First-principles data

Ba2VSbO6 in Fm-3m by SCAN (remark: doubtful: it includes the strain energy of another functional's geometry) → ΔEf -2.65 eV atom⁻¹
Ir4Co in R-3m by r²SCAN → density of electronic states g(E) within roughly 0.2 eV on either side of the Fermi level 0.922 states/eV per atom, spin polarization near the Fermi level -16.05 %, maximum spin magnetic moment on a single atom 1.959 μ_B
MgY2Te4 in R-3m by PET-MAD-S 1.6+D3(BJ) (machine-learned potential) (remark: without LO-TO splitting) → highest phonon wavenumber at q = 0 (without LO–TO splitting) 236 cm⁻¹
Rb2NaZnF6 in Fm-3m, on the lattice of K2NaZnF6 by r²SCAN → nearest-neighbor distance averaged over all atoms 2.154 Å, average Rb-site bond length (12 nearest neighbors) 2.921 Å
barium indate in P4/mmm by DD-PBE0+SOC → theoretical electronic band gap 2.00 eV; vs observed: Ba2In2O5 (Ima2): optical gap = 2.94 eV (at an unstated temperature, by diffuse reflectance spectroscopy, on a polycrystal)
CoPdAg2In in P3m1, +2.4% biaxial strain in the (0001) plane by GGA-PBEsol → average volume per atom 18.0 Å³/atom
Nb2Pt in I4/mcm, at 12 GPa by r²SCAN → unit-cell edge length a 6.281 Å, unit cell dimension c 5.131 Å, crystal density 12.50 g/cm³, nearest-neighbor distance averaged over all atoms 2.653 Å, minimum distance from Nb to its nearest neighbors 2.697 Å, maximum distance from Nb to its first-shell neighbors 2.709 Å
Cs3RbTe2 in P-4m2, -0.75% biaxial strain in the (001) plane by r²SCAN → average volume per atom 57.7 Å³/atom
Ti4CN3 in R-3m by HSE → density of electronic states g(E) within roughly 0.2 eV on either side of the Fermi level 0.284 states/eV per atom
anhydrite (calcium sulfate) in Cmcm, +1.6% uniaxial strain along [100] by GGA-PBEsol → lowest zone-center optical phonon frequency (negative if imaginary) 58.26 cm⁻¹, mean κ_lat (T = 300 K) 4.559 W m-1 K-1, lattice thermal conductivity (κxx + κyy + κzz)/3 at 300 K with one isotope per element 4.601 W m-1 K-1; vs observed: unstrained CaSO4 (anhydrite, Cmcm): thermal conductivity = 4.76 W/(m K) (polycrystal, 298 K)
Zr2GaBi3 in P-4m2 by PET-OMat-S (machine-learned potential) → average volume per atom 25.0 Å³/atom
Mg2ZnO3 in P3m1, at 3 GPa by vdW-DF2 → average volume per atom 12.3 Å³/atom
SnO2 in C2/m by r²SCAN → average volume per atom 12.8 Å³/atom; vs observed: SnO2 (P42/mnm): volume = 11.97 Å³/atom (diffraction)
Hf2ZrSSe5 in P3m1 by rVV10 → CBM effective mass 0.49 m_e
ScTi3 in Cmcm by PET-OMat-S (machine-learned potential) → incompressibility 85 GPa
As5P3 in P3m1, +3% uniaxial strain along [11-20], other dimensions held by r2SCAN+D3(BJ) → density of electronic states g(E) within roughly 0.2 eV on either side of the Fermi level 0.120 states/eV per atom, strain energy 8.203 meV/atom, σ (uniaxial, tension positive) 3.616 GPa
Y2ZrP3 in I4/mmm, -1% biaxial strain in the (001) plane by PET-OMat-S (machine-learned potential) → strain energy 3.448 meV/atom, average in-plane stress (tensile positive) -2.672 GPa
Cd6S5Se in P31m by mBEEF → theoretical direct band gap 1.813 eV
Cd2SnS2Te in P3m1 by GGA-PBEsol → ΔEf -0.41 eV atom⁻¹
NdInOSe2 in P4/nmm, at 1.5 GPa by HSE → average volume per atom 21.7 Å³/atom
Ag2Ga2SSe3 in C2, +0.8% biaxial strain in the (001) plane by HSE → theoretical electronic band gap 1.56 eV
Ti3MoAl2 in P4/mmm by PET-MAD-S 1.6 (machine-learned potential) → single-crystal elastic constant C44 71.33 GPa, Poisson's ratio νH in the Hill approximation 0.289, isotropic aggregate VP 6.281 km s⁻¹, S-wave velocity of the polycrystalline material 3.424 km s⁻¹, Debye temperature from elastic wave velocities 450.4 K
AgMgCuSe2 in P2/c by rev-vdW-DF2 → CBM effective mass 0.28 m_e
nickel monoaluminide in P3m1 by r²SCAN → average volume per atom 12.5 Å³/atom; vs observed: NiAl (Pm-3m): volume = 11.96 Å³/atom (diffraction)
RbBaSb in P6_3/mmc by r²SCAN → CBM effective mass 0.30 m_e
β-tungsten monoboride, +2.4% uniaxial strain along [010] by PET-OMat-S (machine-learned potential) → average volume per atom 10.6 Å³/atom; vs observed: unstrained WB (I41/amd): volume = 10.27 Å³/atom (diffraction)
HfZr2TiN2 in Pm by r²SCAN → density of electronic states g(E) within roughly 0.2 eV on either side of the Fermi level 0.437 states/eV per atom, directionally averaged bare plasma frequency 3.711 eV, orientation-averaged ρλ product 15.73 10⁻¹⁶ Ω m²
Cs2Sn2O3 in R-3m by MACE-MPA-0 (machine-learned potential) → lowest zone-center optical phonon frequency (negative if imaginary) 15.78 cm⁻¹
ScZrGa in P4/nmm by GGA-PBEsol (remark: without LO-TO splitting) → highest phonon wavenumber at q = 0 (without LO–TO splitting) 218 cm⁻¹
sphalerite-type cadmium selenide, -2.4% uniaxial strain along [111] by AM05 → theoretical electronic band gap 0.62 eV; vs observed: unstrained CdSe (sphalerite, F-43m): band gap = 1.7 eV (300 K, direct)
LaFe2Ge in R-3m by r²SCAN → net magnetization 1.00 Bohr magnetons per atom
InP in Cmc21 by PET-OMAD-S (machine-learned potential) → incompressibility 64 GPa; vs observed: InP (zincblende, F-43m): bulk modulus = 71.1 GPa (ultrasonic)